Q: What does MS2 give for BaTaNb2O6 (space group Cm)?
A: The density of states within about 0.2 eV of the Fermi level is 0.292 states/eV per atom.

When GaAl2N3 (alloy, P63mc) is measured, the band gap is 4.87 eV (film, optical transmittance and reflectance).
Q: What does DFT (PBE) give for GaAl2N3 (space group Cm) (+0.5% biaxial strain in the (001) plane)?
A: The theoretical band gap is 3.1 eV.

Task: estimate the DFT (LDA) result for EuScAl8 (space group C2/m) (-1.5% uniaxial strain along [010]).
Answer: lattice constant a 12.09 Å, lattice constant b 4.184 Å, lattice constant c 7.890 Å, density 3.632 g/cm³, mean distance to the nearest neighbour 2.644 Å and shortest distance from Eu to its first shell of neighbours 3.224 Å

Q: What does DFT (PBEsol) give for delta2-molybdenum mononitride (-1.6% biaxial strain in the (11-20) plane) (remark: doubtful)?
A: The energy relative to the unstrained cell is 12.58 meV/atom.

Q: What does LAK give for ordered Ta0.25Nb0.75P (space group C2/m)?
A: The density of states within about 0.2 eV of the Fermi level is 0.675 states/eV per atom.

Q: What does DFT (PBE) give for ordered Mg0.5Cd0.5 (space group Fd-3m) (on the lattice of LiCd)?
A: The lowest optical phonon at the zone centre (negative if imaginary) is 128.4 cm⁻¹.

Q: What does DFT (r2SCAN) give for a sheet of MnPO3 (remark: not the ground state)?
A: The electron affinity is 4.6 eV.

Task: estimate the DFT (PBE) result for BaTiTe2H2 (space group Pmm2) (+0.75% biaxial strain in the (100) plane).
Answer: longest distance from H to its first shell of neighbours 2.061 Å and strain normal to the (100) plane -0.378 %

Task: estimate the PBE+U result for NaMn2PbF9 (space group C2/c).
Answer: largest spin moment on one atom 3.880 μB

Task: estimate the HSE06@PBE result for La3YO6 (space group Cm).
Answer: theoretical band gap 5.7 eV

Q: What does MACE-MPA-0 (machine-learned potential) give for CsCl-type AgGd?
A: The formation energy is -0.3 eV/atom.

Q: What does vdW-DF-cx give for LaLuSi2O7 (space group C2) (remark: doubtful)?
A: The hole mass (harmonic mean over directions) is 1.918 m_e.

Task: estimate the GW (G0W0@PBE) result for ZrHf2SSe5 (space group P3m1) (+1% uniaxial strain along [0001]).
Answer: theoretical smallest direct gap 1.946 eV

Task: estimate the revPBE result for ReVS2Se2 (space group P-6m2).
Answer: density of states within about 0.2 eV of the Fermi level 0.539 states/eV per atom, spin polarisation near the Fermi level -19.40 % and largest spin moment on one atom 0.939 μB

Q: What does DFT (PBEsol) give for aluminium tantalate (space group Cmc2_1) (+2.25% shear strain between [001] and [010])?
A: The theoretical smallest direct gap is 3.326 eV.

Task: estimate the DFT (PBEsol) result for RuCoPtNi (space group Pmmm).
Answer: volume 12 Å³/atom